At the PBEsol level, GeSi2N4 in Cc (-1% uniaxial strain along [001]) shows a mean atomic volume of 10 Å³/atom.
According to PBE, CSiV2 in P4/mmm has a mean atomic volume of 12 Å³/atom.
At the TPSS level, AsBa2O6Ta in Fm-3m shows a mean atomic volume of 14 Å³/atom.
According to PBE, HfO4V in I-4m2 has a mean atomic volume of 13 Å³/atom.
At the r2SCAN level, PtRhW6 in P4/mmm (ε_biax = -2% in the (001) plane) shows a mean atomic volume of 15 Å³/atom.
At the PET-MAD-S 1.6 (machine-learned potential) level, InTi in R-3m shows a mean atomic volume of 20 Å³/atom.
According to PET-OMat-S+D3(BJ) (machine-learned potential), BiCl4N2P in Cm has a mean atomic volume of 25 Å³/atom.
According to PBEsol, Ti3Fe6Sn2C in P-3m1 has a mean atomic volume of 12 Å³/atom.
According to PBE, GeOP4SeSi3 in P1 has a mean atomic volume of 21 Å³/atom.
According to r²SCAN+rVV10, GdAlO3 in P3m1 has a mean atomic volume of 12 Å³/atom. Experimentally, GdAlO3 (Pnma) has a volume of 10.38 Å³/atom (295 K, diffraction).
According to SevenNet-l3i5 (machine-learned potential), GaInN2 in P4/mmm (pressurized to 3 GPa) has a mean atomic volume of 11 Å³/atom.
According to PBEsol, Ag3Ni3Sn2 in Amm2 (ε_biax = -2% in the (001) plane) has a mean atomic volume of 15 Å³/atom.
According to LDA, Cl6GeK2Sn in Pm has a mean atomic volume of 27 Å³/atom.
According to PET-MAD-S 1.6 (machine-learned potential), AuCuSb4Y2 in P-4m2 (ε_biax = +2% in the (001) plane) has a mean atomic volume of 24 Å³/atom.
According to PBE, Y2ZnO4 in R3m (-3% biaxial strain in the (11-20) plane) has a mean atomic volume of 14 Å³/atom.
At the PBE level, Si3Ti3W2 in P63/mcm shows a mean atomic volume of 15 Å³/atom.
At the PBE level, CrB-type BMn shows a mean atomic volume of 8 Å³/atom. Experiment gives BMn (Pnma) a volume of 8.59 Å³/atom (300 K, diffraction).
At the LDA level, alpha-SiZr shows a mean atomic volume of 17 Å³/atom. In the lab, it shows a volume of 17.41 Å³/atom (diffraction).
At the MACE-MPA-0 (machine-learned potential) level, AuCd3 in Pm-3m (ε_biax = +0.8% in the (001) plane) shows a mean atomic volume of 21 Å³/atom. As measured, unstrained AuCd3 (P63cm) has a volume of 20.38 Å³/atom (diffraction).
According to PET-OMat-S (machine-learned potential), LiCaSn in P-6m2 has a mean atomic volume of 25 Å³/atom.
At the PBE level, SnSSe in Imma shows a mean atomic volume of 26 Å³/atom.
At the PET-MAD-S 1.6 (machine-learned potential) level, VW in I41/amd (ε_biax = -4.5% in the (001) plane) shows a mean atomic volume of 14 Å³/atom.
According to PBEsol, GeIr4Si in R-3m has a mean atomic volume of 15 Å³/atom.
At the PBEsol level, AlN5Sc4 in Immm (ε_biax = +0.8% in the (010) plane) shows a mean atomic volume of 11 Å³/atom.